Relaxed structures from a DFT study of Ir on Bi's site in SrBi2Ta2O9 (Cmc21)

They can include metastable forms and reference structures, such as a clean host or a free molecule. Learned potentials proposed many of the starting structures, and made any amorphous part.

A periodic cell (Bi35IrO162Sr18Ta36, charge +5, atomic moments summing to 0.9 μB), relaxed in r2SCAN:
252
Lattice="12.5713 8.3291 0 12.5713 -8.3291 0 0 0 -16.6749" pbc="T T T"
Bi 7.69 4.566 -16.36
Bi 17.562 -1.188 -16.29
Bi 17.62 4.269 -16.319
Bi 7.721 -1.558 -16.235
Bi 20.106 1.519 -16.246
O 10.416 -2.687 -15.564
O 14.834 -2.732 -15.53
O 2.106 0.042 -15.473
O 22.993 0.079 -15.531
O 14.657 2.825 -15.494
O 10.503 2.876 -15.523
O 10.87 -5.465 -15.422
O 14.417 -5.477 -15.417
O 6.412 0.047 -15.386
O 14.271 0.024 -15.405
O 10.774 0.072 -15.4
O 10.884 5.612 -15.404
O 14.264 5.588 -15.413
O 6.589 2.64 -15.342
O 18.845 -2.697 -15.179
O 6.361 -2.767 -15.112
O 18.855 0.077 -15.089
O 18.808 2.818 -15.074
O 12.551 -1.663 -14.167
O 8.631 4.582 -14.212
O 12.535 -7.13 -14.129
O 8.595 -1.134 -14.141
O 16.526 -1.006 -14.093
O 21.196 1.769 -14.146
O 12.556 3.922 -14.056
O 16.52 4.557 -14.095
Ta 10.501 -6.947 -14.011
Ta 10.507 -1.403 -14.001
Ta 14.68 -1.379 -14.015
Ta 2.193 1.399 -14.003
Sr 12.553 1.398 -14.024
Ta 10.492 4.175 -14.007
Ta 14.662 4.175 -14.01
Sr 12.594 6.973 -13.991
Sr 12.543 -4.201 -13.93
O 3.987 1.745 -13.78
Bi 7.548 -4.402 -13.507
Bi 20.073 -1.59 -13.505
Bi 17.578 1.204 -13.513
Bi 17.549 -4.463 -13.388
Bi 4.96 -1.648 -13.447
Bi 7.65 1.113 -13.364
O 10.489 -2.879 -12.738
O 14.634 -2.849 -12.746
O 2.03 -0.07 -12.722
O 23.048 -0.078 -12.73
O 10.389 2.693 -12.748
O 14.676 2.699 -12.721
O 10.835 -5.608 -12.606
O 14.224 -5.604 -12.635
O 10.855 -0.079 -12.636
O 14.247 -0.062 -12.632
O 10.853 5.499 -12.613
O 14.256 5.495 -12.629
O 6.266 -2.938 -12.314
O 18.808 -2.897 -12.304
O 6.277 -0.167 -12.341
O 18.849 -0.107 -12.308
O 6.387 2.646 -12.321
O 18.834 2.646 -12.298
O 16.523 -4.523 -11.448
O 3.939 -1.766 -11.429
O 8.625 0.961 -11.382
O 8.59 -4.536 -11.287
O 12.585 -3.943 -11.276
O 21.169 -1.767 -11.322
O 16.512 0.994 -11.301
O 12.523 1.625 -11.328
O 12.571 7.146 -11.265
Sr 12.57 -6.973 -11.216
Ta 10.434 -4.206 -11.213
Ta 14.614 -4.191 -11.238
Sr 12.564 -1.418 -11.189
Ta 10.518 1.381 -11.216
Ta 14.676 1.356 -11.235
Sr 12.576 4.16 -11.196
Ta 10.45 6.907 -11.225
Ta 14.632 6.92 -11.233
Bi 17.582 -1.262 -10.763
Bi 20.102 1.494 -10.752
Bi 7.541 -1.34 -10.721
Bi 5.024 1.484 -10.736
Bi 17.594 4.246 -10.746
Bi 7.562 4.319 -10.728
O 10.456 -2.703 -9.964
O 23.022 0.064 -9.953
O 14.316 -5.522 -9.852
O 14.693 -2.724 -9.949
O 2.132 0.045 -9.944
O 14.241 0.032 -9.851
O 10.42 2.836 -9.95
O 14.649 2.815 -9.939
O 10.865 -5.511 -9.833
O 10.851 0.049 -9.833
O 10.842 5.587 -9.833
O 14.306 5.578 -9.843
O 6.263 -2.732 -9.553
O 6.289 0.066 -9.586
O 6.309 2.828 -9.558
O 18.83 -2.716 -9.544
O 18.867 0.039 -9.547
O 18.826 2.803 -9.547
O 8.6 -1.054 -8.572
O 3.975 1.72 -8.578
O 12.582 -7.186 -8.517
O 12.555 -1.64 -8.503
Ta 10.461 -1.4 -8.453
O 16.516 -1.005 -8.541
Ta 23.036 1.377 -8.454
O 21.182 1.76 -8.53
O 12.553 3.909 -8.509
O 8.606 4.529 -8.532
O 16.523 4.503 -8.506
Sr 12.582 -4.182 -8.424
Ta 14.669 -1.384 -8.448
Ta 2.113 1.375 -8.45
Sr 12.574 1.378 -8.408
Ta 14.668 4.15 -8.442
Ta 10.461 4.162 -8.431
Sr 12.566 6.929 -8.434
Bi 7.543 -4.416 -7.981
Bi 17.617 -4.36 -7.989
Bi 4.962 -1.63 -7.98
Bi 20.099 -1.553 -8.029
Bi 7.506 1.171 -8.041
Bi 17.569 1.183 -8.005
O 10.442 -2.867 -7.174
O 14.695 -2.853 -7.153
O 2.125 -0.081 -7.161
O 23.006 -0.091 -7.167
O 14.693 2.684 -7.151
O 10.864 -5.623 -7.066
O 14.321 -5.612 -7.064
O 14.267 -0.063 -7.061
O 10.432 2.679 -7.147
O 10.847 5.487 -7.05
O 14.264 5.49 -7.068
O 10.812 -0.059 -7.045
O 6.25 -2.919 -6.776
O 18.865 -2.881 -6.808
O 6.28 -0.154 -6.832
O 18.864 -0.097 -6.794
O 6.304 2.65 -6.81
O 18.807 2.666 -6.759
O 8.6 -4.561 -5.771
O 12.568 -3.97 -5.752
O 3.945 -1.794 -5.78
O 16.515 0.919 -5.76
O 12.562 7.166 -5.762
Sr 12.582 -6.959 -5.658
O 16.545 -4.561 -5.684
Ta 10.461 -4.213 -5.695
Ta 14.685 -4.2 -5.67
O 21.19 -1.814 -5.698
Sr 12.578 -1.433 -5.675
O 12.597 1.615 -5.724
Sr 12.569 4.141 -5.658
Ta 10.483 6.92 -5.665
Ta 14.661 6.905 -5.674
Ta 10.479 1.349 -5.65
Ta 14.655 1.361 -5.649
O 8.618 1.002 -5.485
Bi 7.504 -1.391 -5.34
Bi 17.54 -1.161 -5.265
Bi 5.007 1.507 -5.283
Bi 17.563 4.261 -5.258
Bi 7.633 4.389 -5.341
Bi 20.099 1.516 -5.218
O 10.502 -2.742 -4.39
O 14.61 -2.736 -4.361
O 2.061 0.041 -4.372
O 23.062 0.063 -4.376
O 10.513 2.823 -4.367
O 14.769 2.832 -4.37
O 10.852 -5.527 -4.293
O 14.264 -5.529 -4.282
O 10.945 0.017 -4.266
O 14.254 0.013 -4.266
O 10.911 5.587 -4.284
O 14.265 5.579 -4.293
O 6.3 0.022 -4.122
O 6.383 2.78 -4.075
O 6.28 -2.774 -4.029
O 18.813 -2.807 -4.032
O 18.871 0.019 -4.008
O 18.801 2.806 -4.007
O 8.622 -1.022 -3.151
O 3.98 1.728 -3.136
O 8.629 4.549 -3.05
Sr 12.541 -4.19 -2.97
O 16.533 -1.043 -3.038
Bi 7.806 1.095 -3.027
O 21.178 1.758 -3.004
O 12.571 -7.118 -2.878
Ta 10.465 -6.934 -2.892
Ta 10.493 -1.417 -2.909
Ta 14.699 -1.389 -2.888
Ta 2.153 1.391 -2.901
O 12.617 3.899 -2.95
Ta 10.457 4.192 -2.9
Ta 14.624 4.175 -2.876
O 16.515 4.664 -2.916
Sr 12.59 6.981 -2.886
O 12.546 -1.654 -2.821
Sr 12.545 1.383 -2.84
Bi 17.794 -4.288 -2.717
Bi 7.496 -4.412 -2.504
Bi 20.096 -1.516 -2.478
Bi 4.973 -1.733 -2.434
Bi 17.582 1.19 -2.385
O 10.385 -2.867 -1.609
O 14.868 -2.887 -1.592
O 2.115 -0.071 -1.603
O 22.994 -0.074 -1.615
O 10.442 2.721 -1.603
O 14.709 2.703 -1.597
O 10.826 -5.565 -1.485
O 14.422 -5.565 -1.477
O 14.303 -0.074 -1.501
O 10.669 -0.033 -1.496
O 10.891 5.5 -1.516
O 14.243 5.519 -1.499
O 18.848 -2.898 -1.31
O 6.558 0.08 -1.313
O 6.613 2.726 -1.309
O 6.336 -2.863 -1.212
O 18.871 -0.118 -1.215
O 18.81 2.689 -1.213
O 3.964 -1.827 -0.265
O 12.599 -3.846 -0.181
O 21.199 -1.814 -0.235
O 16.522 0.996 -0.202
O 12.549 1.56 -0.199
O 12.548 7.204 -0.185
Sr 12.593 -6.971 -0.101
O 8.495 -4.476 -0.09
Ta 10.315 -4.204 -0.113
Ta 14.414 -4.114 -0.131
Ta 2.144 -1.403 -0.11
Sr 12.47 -1.258 -0.11
Ta 10.334 1.405 -0.105
Ta 14.656 1.366 -0.111
O 4.492 1.519 -0.113
Sr 12.562 4.118 -0.098
Ta 10.545 6.934 -0.117
O 8.458 1.232 -0.032
Ir 6.208 1.419 -0.009

A periodic cell (Bi15IrO72Sr8Ta16, charge +6), relaxed in HSE06 with forces of up to 0.22 eV/Å left:
112
Lattice="0 0 -11.1166 0 11.1055 -5.5583 12.5713 -2.7764 0" pbc="T T T"
O 10.403 8.386 -15.493
O 1.671 8.369 -15.405
O 6.327 8.404 -15.072
O 8.646 4.608 -14.109
O 3.917 7.412 -14.124
Ta 10.467 4.204 -13.96
O 0.036 6.683 -14.015
Ta 2.048 6.965 -13.976
Sr 0.024 9.764 -13.997
Bi 7.536 6.776 -13.486
Bi 4.944 9.508 -13.387
O 10.462 2.748 -12.666
O 2.232 5.502 -12.659
O 10.339 8.262 -12.684
O 1.871 2.795 -12.586
O 10.9 5.543 -12.629
O 1.688 8.315 -12.611
O 6.29 5.439 -12.278
O 6.22 8.177 -12.278
O 6.892 2.951 -12.177
O 3.918 9.408 -11.352
O 0.042 4.407 -11.27
O 8.63 6.31 -11.294
O 12.506 7.211 -11.301
Sr 12.548 -1.387 -11.173
Ta 10.286 1.395 -11.178
O 4.591 1.919 -11.153
Ta 1.848 4.215 -11.204
Sr 12.535 4.205 -11.226
Ta 10.567 6.944 -11.198
Ta 2.052 9.735 -11.211
O 8.464 1.234 -11.087
Ir 6.229 1.616 -11.052
Bi 7.726 -1.449 -10.555
Bi 7.496 4.66 -10.63
Bi 4.883 7.18 -10.649
O 2.068 0.049 -9.868
O 10.8 0.059 -9.868
O 6.424 0.203 -9.861
O 10.599 2.828 -9.933
O 2.223 5.616 -9.921
O 1.649 8.373 -9.869
O 10.441 8.383 -9.908
O 1.837 2.84 -9.836
O 10.939 5.607 -9.843
O 6.715 2.779 -9.701
O 6.172 8.474 -9.551
O 6.16 5.699 -9.518
O 8.652 4.533 -8.861
O 8.581 -1.075 -8.607
O 12.468 -1.577 -8.509
O 12.569 3.915 -8.492
Ta 10.533 4.182 -8.463
O 3.892 7.534 -8.5
Ta 10.513 -1.386 -8.407
Ta 2.207 1.44 -8.401
Sr 12.513 1.364 -8.392
Ta 2.022 6.987 -8.402
Sr 0.014 9.785 -8.393
O 3.975 1.757 -8.17
Bi 4.886 9.429 -7.894
Bi 7.482 6.826 -7.757
Bi 7.689 1.176 -7.685
Bi 4.953 3.89 -7.699
O 10.398 2.741 -7.161
O 2 -0.03 -7.116
O 10.767 -0.015 -7.058
O 1.642 2.77 -7.068
O 2.124 5.531 -7.143
O 10.79 5.513 -7.085
O 1.642 8.316 -7.066
O 10.416 8.285 -7.139
O 6.334 -0.181 -6.773
O 6.367 2.653 -6.701
O 6.283 5.435 -6.681
O 6.247 8.287 -6.741
O 3.933 3.795 -5.792
O 3.89 9.233 -5.778
O 8.614 1.078 -5.667
O 12.559 1.655 -5.745
O 8.585 6.589 -5.722
O 12.537 7.198 -5.731
Sr 0.017 1.416 -5.645
Ta 10.507 1.411 -5.629
Ta 2.047 4.165 -5.647
Sr 12.561 4.188 -5.617
Ta 10.486 6.929 -5.633
Ta 2.054 9.75 -5.62
Bi 7.497 -1.414 -5.21
Bi 5.042 1.464 -5.159
Bi 7.605 4.402 -5.165
Bi 4.889 7.233 -5.082
O 2.001 0.052 -4.327
O 10.864 0.064 -4.285
O 1.688 2.828 -4.276
O 10.483 2.842 -4.334
O 2.118 5.604 -4.348
O 10.881 5.588 -4.291
O 6.393 0.102 -4.08
O 6.336 2.841 -3.962
O 6.208 5.544 -3.858
O 3.963 1.72 -3.104
O 8.625 -0.966 -3.047
Ta 10.522 -1.383 -2.852
Bi 7.856 1.062 -2.875
Ta 2.156 1.423 -2.862
Sr 12.521 1.389 -2.89
O 12.523 -1.523 -2.846
Bi 5.227 4.051 -2.605
O 2.102 -0.037 -1.571
O 10.724 0.028 -1.477
O 6.502 0.315 -1.266

A periodic cell (Bi15IrO72Sr8Ta16, charge +5, net moment 1 μB), relaxed in HSE06 with forces of up to 0.14 eV/Å left:
112
Lattice="0 0 -11.1166 0 11.1055 -5.5583 12.5713 -2.7764 0" pbc="T T T"
Bi 7.709 9.204 -16.557
O 10.592 8.413 -15.476
O 1.682 8.354 -15.427
O 6.29 8.436 -15.197
O 8.649 4.537 -14.079
O 3.937 7.362 -14.148
Ta 10.497 4.171 -13.975
O 0.028 6.7 -14.047
Ta 2.057 6.967 -13.992
Sr 12.56 6.955 -14.024
Bi 5.08 4.086 -13.63
Bi 7.544 6.752 -13.48
Bi 4.956 9.443 -13.36
O 10.486 2.72 -12.705
O 2.219 5.487 -12.714
O 10.445 8.288 -12.722
O 1.73 2.757 -12.649
O 10.893 5.529 -12.645
O 1.702 8.316 -12.648
O 6.35 5.345 -12.365
O 6.251 8.133 -12.308
O 5.998 2.555 -12.149
O 3.955 9.305 -11.368
O 8.634 1 -11.331
O 0.043 4.463 -11.325
O 8.658 6.465 -11.32
O 0.012 9.997 -11.339
Sr 12.552 -1.433 -11.244
Ta 10.422 1.361 -11.217
O 3.939 3.53 -11.165
Ta 1.901 4.193 -11.232
Sr 12.558 4.215 -11.215
Ta 10.548 6.974 -11.242
Ta 2.098 9.727 -11.233
O 4.936 0.5 -10.913
Bi 7.769 4.521 -10.765
Ir 4.984 2.169 -10.618
Bi 5.011 7.064 -10.638
O 2.096 0.029 -9.951
O 10.491 2.835 -9.952
O 10.927 0.043 -9.858
O 1.616 2.819 -9.887
O 2.139 5.601 -9.946
O 10.91 5.621 -9.875
O 1.721 8.379 -9.881
O 10.443 8.4 -9.934
O 6.28 2.761 -9.582
O 6.355 5.62 -9.592
O 6.276 8.385 -9.528
O 3.947 1.958 -9.029
O 8.662 4.57 -8.663
O 8.6 -1.039 -8.584
Ta 10.395 -1.339 -8.464
Ta 2 1.389 -8.485
O 12.564 3.949 -8.534
Ta 10.525 4.179 -8.467
O 3.947 7.321 -8.527
O 0.106 1.16 -8.439
Sr 12.568 1.412 -8.412
Ta 2.086 6.967 -8.444
Sr 0.012 9.742 -8.437
Bi 7.577 6.67 -8
Bi 4.961 9.449 -7.874
Bi 7.654 1.184 -7.671
Bi 5.043 4.059 -7.619
O 2.26 -0.034 -7.192
O 10.472 2.739 -7.172
O 2.094 5.512 -7.165
O 10.864 -0.023 -7.101
O 1.876 2.754 -7.104
O 10.779 5.543 -7.073
O 1.659 8.294 -7.109
O 10.531 8.325 -7.148
O 6.318 -0.176 -6.778
O 6.307 8.139 -6.79
O 6.341 2.658 -6.67
O 6.385 5.432 -6.726
O 8.646 1.061 -5.811
O 0.014 4.38 -5.782
O 3.891 9.148 -5.833
O 0.005 9.928 -5.756
Sr 0.024 1.42 -5.678
Ta 10.548 1.398 -5.666
O 4.004 3.942 -5.715
Ta 2.1 4.176 -5.659
Sr 0 6.95 -5.664
O 8.605 6.931 -5.683
Ta 10.522 6.933 -5.653
Ta 2.08 9.692 -5.675
Bi 7.509 -1.302 -5.094
Bi 4.901 7.119 -5.092
Bi 5.039 1.474 -5
Bi 7.569 4.293 -5.014
O 2.107 0.064 -4.399
O 10.517 2.831 -4.378
O 2.087 5.615 -4.375
O 10.873 0.05 -4.32
O 1.725 2.825 -4.327
O 10.846 5.583 -4.311
O 6.304 0.066 -3.968
O 6.282 2.912 -3.897
O 6.231 5.598 -3.908
O 0.007 1.188 -2.987
O 3.943 1.751 -3.047
Ta 10.54 -1.362 -2.883
O 8.653 -0.934 -2.921
Ta 2.1 1.402 -2.886
Sr 0.003 4.178 -2.915
Bi 7.613 0.98 -2.245
O 2.105 -0.064 -1.617
O 10.913 0.001 -1.521
O 6.419 -0.362 -1.139

A periodic cell (Bi15IrO72Sr8Ta16, charge +4), relaxed in HSE06 with forces of up to 0.24 eV/Å left:
112
Lattice="0 0 -11.1166 0 11.1055 -5.5583 12.5713 -2.7764 0" pbc="T T T"
O 10.588 8.409 -15.479
O 1.682 8.357 -15.425
O 6.281 8.463 -15.21
O 8.657 4.544 -14.065
O 3.937 7.366 -14.145
Ta 10.498 4.175 -13.978
O 0.034 6.695 -14.049
Ta 2.064 6.965 -13.99
Sr 0 9.747 -14.021
Bi 5.041 4.031 -13.579
Bi 7.541 6.736 -13.486
Bi 4.961 9.444 -13.364
O 10.487 2.723 -12.707
O 2.217 5.492 -12.71
O 10.458 8.289 -12.72
O 1.737 2.759 -12.649
O 10.907 5.531 -12.646
O 1.704 8.317 -12.649
O 6.351 5.346 -12.36
O 6.247 8.131 -12.318
O 6.004 2.593 -12.138
O 3.954 9.307 -11.374
O 8.642 1.003 -11.326
O 0.041 4.468 -11.338
O 8.665 6.462 -11.323
O 0.02 9.993 -11.331
Sr 12.556 -1.433 -11.234
Ta 10.436 1.364 -11.221
O 3.94 3.596 -11.151
Ta 1.91 4.19 -11.222
Sr 12.565 4.216 -11.214
Ta 10.535 6.968 -11.244
Ta 2.097 9.731 -11.235
O 4.722 0.543 -10.951
Bi 7.74 4.48 -10.78
Ir 4.92 2.152 -10.618
Bi 5.028 7.064 -10.644
O 10.5 2.834 -9.95
O 2.112 0.031 -9.942
O 10.931 0.047 -9.862
O 1.59 2.818 -9.896
O 2.123 5.604 -9.941
O 10.912 5.618 -9.873
O 1.726 8.38 -9.878
O 10.454 8.397 -9.935
O 6.23 2.771 -9.573
O 6.36 5.613 -9.595
O 6.287 8.388 -9.53
O 3.931 1.988 -8.924
O 8.619 -1.025 -8.58
O 8.664 4.552 -8.64
Ta 10.412 -1.338 -8.465
O 0.103 1.163 -8.451
Ta 2.032 1.407 -8.484
O 12.569 3.949 -8.533
Ta 10.526 4.179 -8.468
O 3.95 7.309 -8.533
Sr 0 4.188 -8.41
Ta 2.092 6.971 -8.442
Sr 0.014 9.742 -8.439
Bi 7.593 6.633 -7.994
Bi 4.997 9.454 -7.864
Bi 7.649 1.192 -7.681
Bi 5.036 4.025 -7.668
O 2.246 -0.026 -7.182
O 10.483 2.739 -7.171
O 2.095 5.515 -7.16
O 10.533 8.325 -7.15
O 10.876 -0.021 -7.099
O 1.839 2.761 -7.098
O 10.8 5.544 -7.077
O 1.661 8.297 -7.107
O 6.317 -0.169 -6.791
O 6.309 8.1 -6.781
O 6.342 2.655 -6.663
O 6.394 5.401 -6.735
O 8.653 1.062 -5.822
O 0.013 4.393 -5.773
O 3.891 9.144 -5.838
O 0.013 9.932 -5.754
Sr 0.029 1.413 -5.69
Ta 10.553 1.4 -5.666
O 3.994 3.907 -5.736
Ta 2.107 4.175 -5.659
O 8.619 6.888 -5.702
Ta 10.525 6.933 -5.655
Sr 0.006 6.951 -5.664
Ta 2.087 9.692 -5.671
Bi 7.697 9.224 -5.468
Bi 7.521 -1.286 -5.082
Bi 4.921 7.098 -5.086
Bi 5.038 1.484 -5.01
Bi 7.548 4.294 -5.023
O 2.117 0.064 -4.394
O 10.515 2.833 -4.376
O 2.097 5.616 -4.374
O 10.887 0.05 -4.323
O 1.724 2.825 -4.325
O 10.858 5.583 -4.31
O 6.301 0.074 -3.975
O 6.266 2.916 -3.898
O 6.257 5.628 -3.925
O 8.67 -0.926 -2.959
O 0.017 1.186 -2.989
O 3.942 1.757 -3.038
Ta 10.538 -1.361 -2.889
Ta 2.095 1.4 -2.884
Sr 0.009 4.18 -2.913
Bi 7.573 0.998 -2.202
O 2.102 -0.061 -1.613
O 10.917 -0.001 -1.523
O 6.466 -0.418 -1.157

A periodic cell (Bi15IrO72Sr8Ta16, charge +3, net moment 1 μB), relaxed in HSE06 with forces of up to 0.16 eV/Å left:
112
Lattice="0 0 -11.1166 0 11.1055 -5.5583 12.5713 -2.7764 0" pbc="T T T"
Bi 7.713 9.251 -16.571
O 10.579 8.404 -15.488
O 1.677 8.351 -15.429
O 6.271 8.498 -15.21
O 8.66 4.544 -14.053
O 0.03 6.689 -14.056
O 3.934 7.364 -14.143
Ta 10.498 4.176 -13.981
Ta 2.068 6.965 -14
Sr 0.012 9.757 -14.02
Bi 5.026 3.988 -13.537
Bi 7.549 6.724 -13.471
Bi 4.964 9.45 -13.37
O 10.49 2.718 -12.712
O 1.716 2.756 -12.653
O 2.2 5.491 -12.715
O 1.703 8.309 -12.65
O 10.464 8.284 -12.722
O 10.916 5.528 -12.646
O 6.348 5.349 -12.352
O 6.243 8.129 -12.326
O 6.036 2.564 -12.198
O 3.949 9.307 -11.374
O 8.64 1.018 -11.313
O 0.035 4.46 -11.338
O 8.672 6.475 -11.321
O 0.028 9.985 -11.33
Sr 12.564 -1.435 -11.225
Ta 10.441 1.363 -11.223
O 3.924 3.625 -11.224
Ta 1.918 4.186 -11.224
Sr 12.569 4.208 -11.215
Ta 10.531 6.958 -11.245
Ta 2.094 9.728 -11.235
O 4.681 0.563 -10.875
Bi 7.717 4.452 -10.768
Ir 4.919 2.212 -10.584
Bi 5.037 7.081 -10.648
O 10.502 2.834 -9.955
O 2.053 0.016 -9.927
O 10.933 0.049 -9.866
O 1.601 2.817 -9.896
O 2.112 5.602 -9.943
O 10.915 5.612 -9.874
O 1.721 8.373 -9.877
O 10.477 8.391 -9.942
O 6.283 2.798 -9.558
O 6.36 5.623 -9.594
O 6.288 8.402 -9.521
O 3.909 1.961 -8.836
O 8.639 -1.01 -8.589
O 8.667 4.547 -8.639
Ta 10.44 -1.343 -8.462
O 0.077 1.174 -8.459
Ta 2.064 1.41 -8.481
O 12.566 3.94 -8.529
Ta 10.527 4.174 -8.468
O 3.946 7.304 -8.534
Sr 0.004 4.179 -8.411
Ta 2.097 6.972 -8.44
Sr 0.013 9.738 -8.442
Bi 7.601 6.633 -7.984
Bi 5.02 9.477 -7.849
Bi 7.658 1.188 -7.691
Bi 5.038 4.008 -7.697
O 2.225 -0.028 -7.173
O 10.474 2.732 -7.175
O 2.096 5.508 -7.163
O 10.529 8.316 -7.154
O 10.875 -0.022 -7.093
O 1.795 2.758 -7.09
O 10.805 5.532 -7.077
O 1.66 8.293 -7.105
O 6.312 -0.159 -6.808
O 6.311 8.088 -6.771
O 6.344 2.652 -6.669
O 6.398 5.392 -6.742
O 8.656 1.052 -5.824
O 0.004 4.41 -5.771
O 3.887 9.15 -5.833
O 0.007 9.924 -5.769
Sr 0.029 1.404 -5.695
Ta 10.555 1.399 -5.664
O 3.979 3.873 -5.749
Ta 2.107 4.167 -5.664
O 8.629 6.853 -5.719
Ta 10.528 6.93 -5.659
Sr 0.009 6.953 -5.663
Ta 2.091 9.698 -5.671
Bi 4.947 7.096 -5.09
Bi 7.534 -1.257 -5.047
Bi 5.037 1.505 -5.028
Bi 7.543 4.31 -5.04
O 2.119 0.057 -4.389
O 10.5 2.837 -4.379
O 2.1 5.612 -4.378
O 10.895 0.05 -4.322
O 1.708 2.824 -4.324
O 10.862 5.583 -4.306
O 6.296 0.099 -3.967
O 6.263 2.93 -3.918
O 6.287 5.663 -3.943
O 8.68 -0.967 -3.004
O 0.023 1.173 -2.991
O 3.931 1.776 -3.049
Ta 10.532 -1.366 -2.893
Ta 2.09 1.401 -2.884
Sr 0.008 4.178 -2.909
Bi 7.524 1.079 -2.158
O 2.103 -0.062 -1.61
O 10.91 -0.011 -1.524
O 6.522 -0.456 -1.178

A periodic cell (Bi15IrO72Sr8Ta16, charge +2, net moment 2 μB), relaxed in HSE06 with forces of up to 0.16 eV/Å left:
112
Lattice="0 0 -11.1166 0 11.1055 -5.5583 12.5713 -2.7764 0" pbc="T T T"
O 10.499 8.363 -15.495
O 1.683 8.327 -15.437
O 6.175 8.591 -15.137
O 8.663 4.542 -14.121
O 3.911 7.365 -14.122
Ta 10.5 4.168 -14.013
O 0.029 6.657 -14.045
Ta 2.076 6.924 -13.992
Sr 0.006 9.723 -14.025
Bi 7.5 6.761 -13.467
Bi 5.016 3.865 -13.394
Bi 4.904 9.49 -13.417
O 1.689 2.72 -12.66
O 10.501 2.703 -12.723
O 2.246 5.434 -12.719
O 10.889 5.511 -12.659
O 10.439 8.282 -12.735
O 1.683 8.265 -12.642
O 6.336 5.346 -12.345
O 6.216 8.172 -12.339
O 6.135 2.492 -12.12
O 8.646 0.971 -11.375
Ta 10.447 1.353 -11.25
O 0.072 4.414 -11.323
O 8.652 6.53 -11.338
Ta 10.508 6.944 -11.259
O 3.92 9.302 -11.339
O 0.004 9.97 -11.345
Sr 12.553 -1.447 -11.238
Ta 1.996 4.116 -11.222
Sr 12.551 4.157 -11.231
Ta 2.073 9.699 -11.241
O 3.911 3.361 -11.15
Bi 7.386 -1.172 -10.817
Bi 7.667 4.487 -10.706
Bi 5.011 7.112 -10.654
Ir 5.091 1.976 -10.47
O 2.025 0.006 -9.963
O 10.487 2.798 -9.959
O 2.179 5.553 -9.958
O 10.918 0.013 -9.894
O 6.051 0.472 -9.913
O 1.597 2.787 -9.865
O 10.893 5.581 -9.896
O 1.696 8.346 -9.882
O 10.469 8.369 -9.944
O 6.374 5.746 -9.563
O 6.249 8.487 -9.565
O 6.232 3.071 -9.501
O 3.923 1.768 -8.881
O 8.628 -0.938 -8.579
O 8.67 4.55 -8.581
O 0.022 6.671 -8.583
O 3.931 7.288 -8.561
Ta 10.426 -1.359 -8.481
O 0.05 1.13 -8.482
Ta 2.049 1.377 -8.492
Ta 10.507 4.174 -8.471
Ta 2.074 6.935 -8.462
Sr -0.001 9.718 -8.454
Sr 12.563 1.381 -8.437
Bi 7.558 6.783 -7.886
Bi 4.948 9.495 -7.937
Bi 7.536 1.244 -7.794
Bi 4.985 4.099 -7.745
O 2.19 -0.083 -7.201
O 10.516 2.724 -7.182
O 2.095 5.473 -7.177
O 10.437 8.274 -7.164
O 10.886 -0.045 -7.111
O 1.809 2.711 -7.097
O 10.893 5.504 -7.107
O 1.676 8.257 -7.104
O 6.28 -0.15 -6.845
O 6.309 5.458 -6.76
O 6.258 8.207 -6.768
O 6.238 2.672 -6.719
O 8.642 1.064 -5.901
O 0.008 4.371 -5.78
O 8.658 6.511 -5.762
O 12.553 7.144 -5.783
O 3.9 9.297 -5.828
Sr 0.002 1.386 -5.697
Ta 10.513 1.375 -5.698
O 3.954 3.859 -5.73
Ta 2.081 4.148 -5.665
Sr 0.004 6.915 -5.672
Ta 10.501 6.913 -5.677
Ta 2.067 9.676 -5.679
Bi 7.5 -1.223 -5.16
Bi 4.991 1.594 -5.074
Bi 7.55 4.415 -5.058
Bi 4.974 7.182 -5.11
O 2.083 0.042 -4.406
O 10.499 2.807 -4.391
O 2.078 5.588 -4.379
O 10.863 0.025 -4.343
O 1.692 2.794 -4.327
O 10.907 5.555 -4.316
O 6.323 0.178 -4.075
O 6.282 5.743 -3.977
O 6.23 2.93 -3.872
O 12.559 -1.632 -2.986
O 8.655 -0.944 -3.031
O 3.909 1.748 -3.016
Ta 10.485 -1.381 -2.906
Ta 2.063 1.372 -2.896
Sr 12.563 1.371 -2.91
Bi 7.511 1.147 -2.365
O 2.069 -0.089 -1.634
O 10.91 -0.039 -1.54
O 6.321 -0.255 -1.381
